Simulation summary

compound	symmetry	system	functional	result	experimental value
orthorhombic NiPdCo2Pt4	Amm2	-	PET-OMat-S (machine-learned potential)	bulk elastic modulus 201 GPa	-
rhombohedral TiSe2	R-3m	at 2 GPa	rev-vdW-DF2	V/N 22.3 Å^3/atom	TiSe2 (P-3m1) at ambient pressure: volume 21.60 Å³/atom (diffraction)
C14H14PtO16	P-1	-	vdW-DF	V/N 10.1 Å^3/atom	-
tetragonal Mo5Ti4Al	P4/mmm	-	PET-OMAD-S (machine-learned potential)	E_form -0.05 eV atom⁻¹	-